Computed values

Crystal	Symmetry	Case	Theory	Remark	Calculated band gap E$_g$ [eV]	measured
AuScLaSi$_2$	I$\bar{4}$m2	-	r2SCAN-L	-	0.00	-
Mg$_3$BaSe$_4$	P6$_3$/mmc	-	PBE0	-	3.10	-
CaSnO3	R3c	-	PBEsol	-	2.37	CaSnO3 (Pnma): optical gap = 4.44 eV (at an unstated temperature)
MgVFe4	F-43m	-	LDA	doubtful	0.00	-
Al$_2$Ga$_3$InN$_6$	C222	-	HSE06	-	3.05	-
SnGe$_5$C$_2$	R3m	-0.75% biaxial strain in the (0001) plane	PBEsol	-	0.00	-
ZnNiRuTa	F$\bar{4}$3m	-	LAK	-	0.00	-
ZnLuCa	I4mm	-	HSE06	-	0.00	-
MgSr$_2$B$_2$O$_6$	C2/m	-	r2SCAN+D3(BJ)-ATM	-	5.50	optical gap = 7.21 eV (single crystal, UV cut-off edge in transmission)
GaAlSc$_2$	P4/mmm	on the lattice of Sc2ZnGa	rev-vdW-DF2	-	0.00	-
YSc2Ga3N6	P-3m1	-	WC	-	0.30	-
Ba$_2$NI	R$\bar{3}$m	-	GLLB-SC	-	2.73	-
Ge2N2O	Cmc21	-	HLE17	-	3.21	-
Sn$_2$Na$_4$Se$_3$STe$_2$	P1	-	r2SCAN0	-	3.45	-
Al$_4$TaY	F$\bar{4}$3m	-	HISS	-	0.00	-
SnSrSb$_2$O$_8$	C2/m	-	GW (G₀W₀@r2SCAN)	-	3.86	-
NaCsS	R$\bar{3}$m	-	HSE06	-	2.78	-
Ag$_2$Zn$_6$B	Fm$\bar{3}$m	-	HSE06	-	0.00	-
Cd$_2$CaBa$_7$	P1	-	optB88-vdW	-	0.00	-
CsRbSrCaAs2	Pmm2	-	GW (G₀W₀@r2SCAN)	-	2.01	-
Sc$_6$SiGeC$_2$	Fm$\bar{3}$m	-0.8% biaxial strain in the (001) plane	LDA	-	0.00	-
AuRbS$_2$	P4/mbm	-	HSEsol	-	2.12	-
InGa4P5	R3m	+2% uniaxial strain along [0001], other dimensions held	MS2	-	1.40	-
CdBaOSe	P6$_3$mc	-	HSE06	-	2.62	-